Calculated properties

Calculations on L21 TiCo₂Al with r²SCAN yield a unit-cell edge length a of 5.799 Å, a calculated density of 6.563 g cm⁻³, a mean nearest-neighbour (NN) spacing of 2.511 Å, a shortest Co–neighbor distance in the first coordination shell of 2.511 Å and a longest Co–neighbour distance in the first coordination sphere of 2.511 Å. When it is measured, a = 5.848 Å (L2_1).
Calculations on A15 Mo3Al (space group Pm-3n) with GGA-PBEsol yield a unit-cell edge length a of 4.923 Å, a calculated density of 8.766 g cm⁻³ and a mean nearest-neighbour (NN) spacing of 2.534 Å. Measurements on it find a = 4.95 Å (A15) and a density of 8.619 g/cm³ (X-ray).
Calculations on NaMoCl₆ (space group R3̄) with r²SCAN yield a unit-cell edge length a of 6.346 Å, a unit-cell parameter c of 17.53 Å, a calculated density of 2.703 g cm⁻³, a mean nearest-neighbour (NN) spacing of 2.397 Å, a shortest Cl–neighbor distance in the first coordination shell of 2.337 Å and a longest Cl–neighbour distance in the first coordination sphere of 2.337 Å.
Calculations on Ca2CdI6 (space group P-31m) with HSE06+D3 yield a unit-cell edge length a of 7.683 Å, a unit-cell parameter c of 7.158 Å, a calculated density of 4.329 g cm⁻³, a mean nearest-neighbour (NN) spacing of 3.050 Å and an avg. distance from Ca to its 6 NNs of 3.136 Å.
With r²SCAN, we obtain for CdZn₃S₄ (space group R3m) (pressurized to 6 GPa) a unit-cell edge length a of 3.780 Å, a unit-cell parameter c of 37.81 Å, a calculated density of 4.650 g cm⁻³, a mean nearest-neighbour (NN) spacing of 2.302 Å, a shortest S–neighbor distance in the first coordination shell of 2.268 Å and a longest S–neighbour distance in the first coordination sphere of 2.461 Å.
With r²SCAN, we obtain for VMoSi₃Ge (space group Cm) ((100) biaxial strain, ε = +4.5%) a unit-cell edge length a of 8.438 Å, a b of 3.344 Å, a unit-cell parameter c of 6.679 Å, a calculated density of 5.822 g cm⁻³, a mean nearest-neighbour (NN) spacing of 2.563 Å and a shortest V–neighbor distance in the first coordination shell of 2.582 Å.
Calculations on MgPt₃O₈ (space group R3̄m) with r2SCAN+D3(BJ) yield a unit-cell edge length a of 6.173 Å, a unit-cell parameter c of 12.74 Å, a calculated density of 8.736 g cm⁻³ and a mean nearest-neighbour (NN) spacing of 1.994 Å.
With GGA-PBEsol, we obtain for TiGaB (space group P6̄m2) ((0001) biaxial strain, ε = +1%) a unit-cell edge length a of 3.556 Å, a unit-cell parameter c of 3.316 Å, a calculated density of 5.873 g cm⁻³, a mean nearest-neighbour (NN) spacing of 2.248 Å, a shortest Ti–neighbor distance in the first coordination shell of 2.639 Å and a longest Ti–neighbour distance in the first coordination sphere of 2.639 Å.
With HSE, we obtain for Cd2Ge2P3As (space group C2) a unit-cell edge length a of 12.37 Å, a b of 5.797 Å, a unit-cell parameter c of 5.836 Å, a calculated density of 4.821 g cm⁻³, a mean nearest-neighbour (NN) spacing of 2.406 Å and a β (conventional cell) of 117.7 °.
With r²SCAN, we obtain for Ag2HgGeSe3Te (space group Cm) a unit-cell edge length a of 8.622 Å, a b of 8.448 Å, a unit-cell parameter c of 7.423 Å, a calculated density of 6.361 g cm⁻³, a mean nearest-neighbour (NN) spacing of 2.520 Å and a β (conventional cell) of 124.5 °.
Calculations on Sr₂TiSnO₆ (space group I4/m) with r²SCAN yield a unit-cell edge length a of 5.598 Å, a unit-cell parameter c of 8.026 Å, a calculated density of 5.781 g cm⁻³ and a mean nearest-neighbour (NN) spacing of 2.099 Å.
Calculations on GaBF4 (space group I-42m) with HSE yield a unit-cell edge length a of 5.310 Å, a unit-cell parameter c of 6.904 Å, a calculated density of 2.671 g cm⁻³ and a mean nearest-neighbour (NN) spacing of 1.626 Å.
Calculations on CsRb₅Au₂Br₄ (space group C2/m) with r²SCAN yield a unit-cell edge length a of 8.560 Å, a b of 14.91 Å, a unit-cell parameter c of 8.557 Å, a calculated density of 4.106 g cm⁻³, a mean nearest-neighbour (NN) spacing of 3.445 Å and a β (conventional cell) of 109.4 °.
Calculations on AgPbBr3 (space group Pm) (+2.4% biaxial strain in the (001) plane) with r²SCAN yield a unit-cell edge length a of 6.166 Å, a b of 4.555 Å, a unit-cell parameter c of 7.597 Å, a calculated density of 4.896 g cm⁻³, a mean nearest-neighbour (NN) spacing of 2.794 Å and a shortest Br–neighbor distance in the first coordination shell of 2.661 Å.
Calculations on In₃BiTe₄ (space group I4/mmm) with r²SCAN yield a unit-cell edge length a of 6.306 Å, a unit-cell parameter c of 12.75 Å, a calculated density of 6.969 g cm⁻³ and a mean nearest-neighbour (NN) spacing of 3.153 Å.
With r²SCAN, we obtain for CoGe₂ (space group Cmce) ((001) biaxial strain, ε = -1.5%) a unit-cell edge length a of 10.63 Å, a b of 5.519 Å, a unit-cell parameter c of 5.662 Å, a calculated density of 8.166 g cm⁻³, a mean nearest-neighbour (NN) spacing of 2.428 Å and a shortest Ge–neighbor distance in the first coordination shell of 2.423 Å. Experimentally, unstrained CoGe2 (face-centered orthorhombic) has a density of 7.5 g/cm³.
With HSE, we obtain for MgLa₂GeO₆ (space group R3̄) (pressurized to 10 GPa) a unit-cell edge length a of 5.417 Å, a unit-cell parameter c of 13.06 Å, a calculated density of 7.064 g cm⁻³, a mean nearest-neighbour (NN) spacing of 1.986 Å, a shortest La–neighbor distance in the first coordination shell of 2.411 Å and a longest La–neighbour distance in the first coordination sphere of 2.411 Å.
With r²SCAN, we obtain for Ag₂CuAl (space group P4mm) a unit-cell edge length a of 2.997 Å, a unit-cell parameter c of 6.738 Å, a calculated density of 8.404 g cm⁻³ and a mean nearest-neighbour (NN) spacing of 2.615 Å.
With r²SCAN, we obtain for YInGe₂O₇ (space group C2) ((001) biaxial strain, ε = -1%) a unit-cell edge length a of 6.810 Å, a b of 8.841 Å, a unit-cell parameter c of 4.949 Å, a calculated density of 5.234 g cm⁻³, a mean nearest-neighbour (NN) spacing of 1.824 Å and a shortest O–neighbor distance in the first coordination shell of 1.740 Å.
With r²SCAN, we obtain for triclinic CuWO4 (space group P-1) (remark: not the ground state) a unit-cell edge length a of 4.719 Å, a b of 4.872 Å, a unit-cell parameter c of 5.872 Å, a calculated density of 7.746 g cm⁻³ and a mean nearest-neighbour (NN) spacing of 1.849 Å. Experimentally, it has a = 4.709, b = 5.845, c = 4.884 Å (triclinic cuproscheelite, powder x-ray diffraction, on the paper's own axes) and a density of 7.5 g/cm³ (298 K).
With r²SCAN, we obtain for AgAl₃ (space group Cmcm) a unit-cell edge length a of 8.017 Å, a b of 8.040 Å, a unit-cell parameter c of 4.055 Å, a calculated density of 4.799 g cm⁻³ and a mean nearest-neighbour (NN) spacing of 2.799 Å.
Calculations on Ti3TaIn2 (space group P4/mmm) (at 5 GPa) with r²SCAN yield a unit-cell edge length a of 3.276 Å, a unit-cell parameter c of 9.956 Å, a calculated density of 8.613 g cm⁻³, a mean nearest-neighbour (NN) spacing of 2.826 Å, a shortest Ta–neighbor distance in the first coordination shell of 2.757 Å and a longest Ta–neighbour distance in the first coordination sphere of 2.757 Å.
With r²SCAN, we obtain for Ag₂AlBS₄ (space group I4̄) ((001) biaxial strain, ε = -1.5%) a unit-cell edge length a of 5.506 Å, a unit-cell parameter c of 9.751 Å, a calculated density of 4.289 g cm⁻³, a mean nearest-neighbour (NN) spacing of 2.129 Å, a shortest Al–neighbor distance in the first coordination shell of 2.261 Å and a longest Al–neighbour distance in the first coordination sphere of 2.261 Å.
Calculations on MgCdSe₂ (space group Pmc2₁) with r²SCAN yield a unit-cell edge length a of 4.284 Å, a b of 7.394 Å, a unit-cell parameter c of 6.956 Å, a calculated density of 4.441 g cm⁻³ and a mean nearest-neighbour (NN) spacing of 2.594 Å.